Task: estimate the PBEsol result for O substituting for N (next to 4 Co and 2 Ni) in Co3Ni3Cd2N2 (space group Pmmm) (12.5% O).
Answer: a 3.736 Å, b 3.798 Å, unit-cell parameter c 7.714 Å, avg. dopant–NN distance (6 neighbors) 1.947 Å and relative change in volume per atom 0.503 %

Task: estimate the PBEsol result for a sheet of Ge5CP6.
Answer: a 3.505 Å, b 10.60 Å, mean nearest-neighbour (NN) spacing 2.205 Å, out-of-plane distance between the outermost atoms 4.371 Å and C–neighbour distance averaged over the 4 closest atoms 2.011 Å

Task: estimate the PBE result for Hf-site vanadium in orthorhombic Zr2HfSiO8 (space group Cmmm, orthorhombic) (1-in-4 replacement).
Answer: a 6.670 Å, b 6.642 Å, unit-cell parameter c 6.231 Å, avg. dopant–NN distance (6 neighbors) 2.000 Å and relative change in volume per atom -1.386 %

Q: What does PBE give for Si-site Sb (Sb_Si) (site 2 of 3) in 6H-SiC (1-in-24 replacement)?
A: The a is 3.121 Å, the unit-cell parameter c is 15.30 Å, the avg. dopant–NN distance (4 neighbors) is 2.067 Å and the relative change in volume per atom is 1.825 %.

When GeSb2Te4 (R-3m) is measured, a = 4.252, c = 41.13 Å (21-layer polytype, powder, X-ray diffraction).
Task: estimate the PBEsol result for rhombohedral GeSb2Te4 (space group R-3m, rhombohedral).
Answer: a 4.242 Å and unit-cell parameter c 38.86 Å

As measured, MgAl2H8 (P-3m1) has a = 5.21, c = 5.84 Å (8 K, X-ray and neutron powder diffraction) and a density of 1.1 g/cm³.
Task: estimate the r2SCAN+D3(BJ) result for trigonal MgAl2H8 (space group P-3m1, trigonal).
Answer: a 5.189 Å, ρ_calc 1.077 g/cm^3, mean nearest-neighbour (NN) spacing 1.629 Å and mean interlayer spacing ⟨d⟩ 5.711 Å

Task: estimate the PBEsol result for Ca2P (space group R-3m).
Answer: a 4.162 Å, unit-cell parameter c 20.13 Å, ρ_calc 1.834 g/cm^3, mean nearest-neighbour (NN) spacing 2.806 Å and closest atom–atom distance 2.806 Å

Q: What does PBEsol give for Ag-site Cd (Cd_Ag) (site 2 of 4) in monoclinic AgAlTe2 (space group Pm, monoclinic) (1-in-8 replacement)?
A: The a is 7.455 Å, the b is 7.793 Å, the unit-cell parameter c is 7.493 Å, the avg. dopant–NN distance (5 neighbors) is 2.910 Å and the relative change in volume per atom is 0.817 %.

Q: What does PBE give for orthorhombic Co3NiSi8 (space group Cmmm, orthorhombic)?
A: The a is 7.602 Å, the b is 10.74 Å and the unit-cell parameter c is 3.790 Å.

As measured, K2MnTe2 (Ibam) has a = 7.478, b = 14.105, c = 6.873 Å (diffraction, on the paper's own axes).
Q: What does PBE give for K2MnTe2 (space group Ibam)?
A: The a is 7.482 Å, the b is 14.28 Å and the unit-cell parameter c is 6.995 Å.

Task: estimate the rev-vdW-DF2 result for Se-site P (P_Se) in hexagonal WMoSe2Te2 (space group P-6m2, hexagonal) (1-in-8 replacement).
Answer: a 3.423 Å, unit-cell parameter c 13.31 Å, avg. dopant–NN distance (3 neighbors) 2.439 Å and relative change in volume per atom -1.484 %

Task: estimate the PBE result for tetragonal LiCuIn2Se4 (space group I-4, tetragonal).
Answer: a 5.929 Å and unit-cell parameter c 11.90 Å

Task: estimate the PBE result for monoclinic Pt3NiGe2Si2 (space group Pm, monoclinic).
Answer: a 5.628 Å, b 3.618 Å, unit-cell parameter c 6.037 Å, ρ_calc 11.42 g/cm^3, mean nearest-neighbour (NN) spacing 2.424 Å and Ni–neighbour distance averaged over the 10 closest atoms 2.648 Å

Task: estimate the PBEsol result for H2CdGeO4 (space group Pm).
Answer: a 4.575 Å, b 3.040 Å and unit-cell parameter c 5.140 Å

Q: What does PBE give for Li-site Na (Na_Li) (site 1 of 2) in rhombohedral Li2TaNbO6 (space group R3, rhombohedral) (1-in-8 replacement)?
A: The a is 5.246 Å, the unit-cell parameter c is 13.95 Å, the avg. dopant–NN distance (6 neighbors) is 2.340 Å and the relative change in volume per atom is 2.204 %.

Task: estimate the PBE result for B2CSe (space group R3m).
Answer: a 2.964 Å

Experimentally, unstrained GaS (3-layer polytype, R-3m) has a = 3.605, c = 23.45 Å (powder X-ray diffraction).
Task: estimate the PBE+D3(BJ) result for rhombohedral GaS (space group R-3m, rhombohedral) ((0001) biaxial strain, ε_∥ = +2.4%).
Answer: a 3.703 Å and unit-cell parameter c 22.67 Å

Q: What does PBE+D3(BJ) give for Zr-site Ta (Ta_Zr) in trigonal HfZrSnSe6 (space group P3m1, trigonal) (1-in-4 replacement)?
A: The a is 3.740 Å, the unit-cell parameter c is 18.19 Å, the avg. dopant–NN distance (6 neighbors) is 2.621 Å and the relative change in volume per atom is -1.397 %.

Q: What does PBEsol give for Al-site Fe (Fe_Al) in rhombohedral ordered In0.75Al0.25P (space group R3m, rhombohedral) (1-in-4 replacement)?
A: The a is 4.076 Å, the unit-cell parameter c is 39.85 Å, the avg. dopant–NN distance (4 neighbors) is 2.364 Å and the relative change in volume per atom is -0.568 %.

Task: estimate the PBE result for Si substituting for Ga in In2GaAlO6 (space group R3) (1 in 4).
Answer: a 5.256 Å, unit-cell parameter c 13.72 Å, avg. dopant–NN distance (6 neighbors) 1.859 Å and relative change in volume per atom -0.516 %

Q: What does PBE give for N substituting for O (site 1 of 5) in W3MoO12 (space group Amm2) (1 in 24)?
A: The a is 5.348 Å, the b is 10.70 Å, the unit-cell parameter c is 8.062 Å, the mean distance between the dopant and the closest atom is 1.708 Å and the relative change in volume per atom is 0.230 %.

Q: What does PBE+D3(BJ) give for hexagonal NbWS2Se2 (space group P-6m2, hexagonal)?
A: The a is 3.272 Å and the unit-cell parameter c is 12.39 Å.

Task: estimate the PBE result for HfSn3O8 (space group Cmmm).
Answer: a 6.836 Å, b 6.856 Å, unit-cell parameter c 6.482 Å, ρ_calc 7.243 g/cm^3, mean nearest-neighbour (NN) spacing 2.091 Å and closest atom–atom distance 2.089 Å

Task: estimate the r2SCAN result for N substituting for C (next to 4 Hf and 2 V) in VHf2NbC4 (space group Pmmm) (25% N).
Answer: a 3.149 Å, b 4.508 Å, unit-cell parameter c 6.287 Å, avg. dopant–NN distance (6 neighbors) 2.221 Å and relative change in volume per atom -1.432 %

Q: What does r2SCAN give for O-site P (P_O) in rutile RuO2 (1-in-16 replacement)?
A: The a is 4.570 Å, the unit-cell parameter c is 3.129 Å, the avg. dopant–NN distance (3 neighbors) is 2.140 Å and the relative change in volume per atom is 4.427 %.

Task: estimate the PBEsol result for orthorhombic TiWGe2Si2 (space group F222, orthorhombic).
Answer: a 4.730 Å, b 8.357 Å, unit-cell parameter c 8.698 Å, ρ_calc 8.367 g/cm^3, mean nearest-neighbour (NN) spacing 2.554 Å and closest atom–atom distance 2.535 Å

Q: What does PBE give for Rb-site Ba (Ba_Rb) in rhombohedral RbLuSe2 (space group R-3m, rhombohedral) (1-in-7 replacement)?
A: The a is 4.168 Å, the unit-cell parameter c is 23.53 Å, the avg. dopant–NN distance (6 neighbors) is 3.346 Å and the relative change in volume per atom is -1.557 %.

Task: estimate the PBEsol result for Cr2Ru2N (space group P4/mmm) (remark: doubtful).
Answer: a 3.797 Å, unit-cell parameter c 3.888 Å, ρ_calc 9.485 g/cm^3, mean nearest-neighbour (NN) spacing 2.065 Å and Ru–neighbour distance averaged over the 2 closest atoms 2.314 Å

Task: estimate the r2SCAN result for Se substituting for P in In2TeP (space group R-3m) (1 in 7).
Answer: a 4.129 Å, unit-cell parameter c 20.54 Å, avg. dopant–NN distance (6 neighbors) 2.929 Å and relative change in volume per atom 1.368 %

Task: estimate the PBEsol result for Ga-site Zn (Zn_Ga) in trigonal GaAl5N6 (space group P3m1, trigonal) (1-in-4 replacement).
Answer: a 3.120 Å, unit-cell parameter c 15.12 Å, avg. dopant–NN distance (4 neighbors) 1.987 Å and relative change in volume per atom 0.125 %

Task: estimate the PBEsol result for orthorhombic Ni3CuAl4 (space group Cmmm, orthorhombic).
Answer: a 5.797 Å, b 11.47 Å, unit-cell parameter c 2.887 Å, ρ_calc 6.014 g/cm^3, mean nearest-neighbour (NN) spacing 2.488 Å and Cu–neighbour distance averaged over the 14 closest atoms 2.682 Å

Q: What does PBEsol give for Ni-site Pd (Pd_Ni) (site 3 of 4) in trigonal Co3Ni4Cu3 (space group P3m1, trigonal) (with 8.33% palladium)?
A: The a is 2.480 Å, the unit-cell parameter c is 20.31 Å, the avg. dopant–NN distance (12 neighbors) is 2.511 Å and the relative change in volume per atom is 1.501 %.